MnCoSb (P-43m) / r2SCAN / maximum on-site magnetic moment 3.80 Bohr magnetons / saturation magnetic polarisation J_s 1.14 T / absolute DOS spin polarization at E_F 5 % / energy of the lowest non-ferromagnetic order relative to the ferromagnetic state 31 meV per magnetic atom; vs measured: MnCoSb (Fm-3m): saturation moment per atom = 1.333 μB (magnetization)
K4Au5Sn (C2/m), no spin / r2SCAN / volume per atom 28.2 Å³/atom
Cu3 Ge1 Mn3 P2 (P-62m) / r2SCAN / ΔH_f -0.28 eV atom⁻¹
B1 Gd1 Ni2 Rh1 (P4/mmm) / r2SCAN / D_calc 9.53 g/cm³ / ΔE vs. competing phases 96 meV/atom / cohesion energy 5.47 eV atom⁻¹ / density of states at the Fermi level 0.69 per eV per atom
Ca1 O2 (P6/mmm) / PBE / D_calc 3.34 g/cm³ / ΔE vs. competing phases 716 meV/atom / cohesion energy 3.97 eV atom⁻¹ / density of states at the Fermi level 0.71 per eV per atom; vs measured: Ca1 O2 (I4/mmm): density = 3.23 g/cm³
Ag1 Bi1 P2 Se6 (R3) / optB86b-vdW / D_calc 5.56 g/cm³
Cl2 K1 Tl1 (P4/mmm), gap: HSE06, wavelength: 589, thickness: 500 / an independent-particle absorption spectrum (r2SCAN+rVV10, shifted to HSE06's gap) / calculated absorption onset relative to the band gap 0.04 eV / polarization-dependent absorption edge shift 0.66 eV / absorption coefficient at 589 nm 0.00 per μm / theoretical maximum solar cell efficiency for a film 500 nm thick 1.5 % / Abbe number 17.7
Cu1 I2 O6 (P2₁) / r2SCAN+rVV10 / D_calc 5.43 g/cm³ / ΔE vs. competing phases -51 meV/atom / cohesion energy 3.13 eV atom⁻¹; vs measured: density = 5.275 g/cm³ (α, monoclinic)